DFT results

At the GGA-PBEsol level, orthorhombic In$_2$ZnPdIr$_2$Ti$_2$Hf in Amm2 shows a calculated electronic band gap of 0.00 eV.
According to SCAN, Ca3Nb2O8 in C2/m has a calculated electronic band gap of 4.59 eV.
According to HSEsol+SOC, orthorhombic Ga$_2$IrO$_6$ in Pnnm has a calculated electronic band gap of 0.00 eV.
At the LDA level, the (10-10) surface of Zr3Co2Cu3 in P-62m (5.7 Å film) shows a calculated electronic band gap of 0.00 eV.
At the GGA-PBEsol level, the (010) surface of Ru2AgCu3 in Amm2 (3.8 Å film) shows a calculated electronic band gap of 0.00 eV.
According to PBEsol+D3, the (110) surface of cubic BaF$_2$ (film 6.5 angstroms in thickness) (remark: doubtful: the pseudopotential, basis or grid may have caused an error) has a calculated electronic band gap of 6.27 eV. When bulk BaF2 (Fm-3m) is measured, the band gap is 10.6 eV.
At the HSE06 level, the (11$\bar{2}$0) surface of hexagonal Sc$_2$GeN in P6$_3$/mmc (film 8.0 angstroms in thickness) shows a calculated electronic band gap of 0.00 eV.
According to HISS, orthorhombic Co$_4$Nb$_3$Ge$_4$ in Immm has a calculated electronic band gap of 0.00 eV.
At the optPBE-vdW level, monoclinic MnTaTi$_4$ in C2/m shows a calculated electronic band gap of 0.00 eV.
According to GGA-PBEsol, the (101) surface of Ti4Rh5Al in P4/mmm (8.6 Å film) has a calculated electronic band gap of 0.00 eV.
According to mBEEF, orthorhombic Co$_2$Fe$_2$NbZr in Imm2 has a calculated electronic band gap of 0.00 eV.
At the HSEsol level, fluorite NpO$_2$ shows a calculated electronic band gap of 2.37 eV. When NpO2 (Fm-3m) is measured, the optical gap is 2.85 eV (give or take 0.1, at room temperature, by optical absorption, on an epitaxial film).
According to GGA-PBEsol, the (10$\bar{1}$0) surface of hexagonal Al$_3$PdY$_3$Si$_2$ in P$\bar{6}$2m (film 17.8 angstroms in thickness) has a calculated electronic band gap of 0.00 eV.
At the r2SCAN+rVV10 level, the (110) surface of monoclinic NiVGe in P2$_1$/m (film 11.3 angstroms in thickness) shows a calculated electronic band gap of 0.00 eV.
According to HSEsol, monoclinic ZnCu$_5$Au$_4$ in C2/m has a calculated electronic band gap of 0.00 eV.
At the MS-PBEl level, the (110) surface of CsZnInP2 in C2/m (11.9 Å film) shows a calculated electronic band gap of 1.06 eV.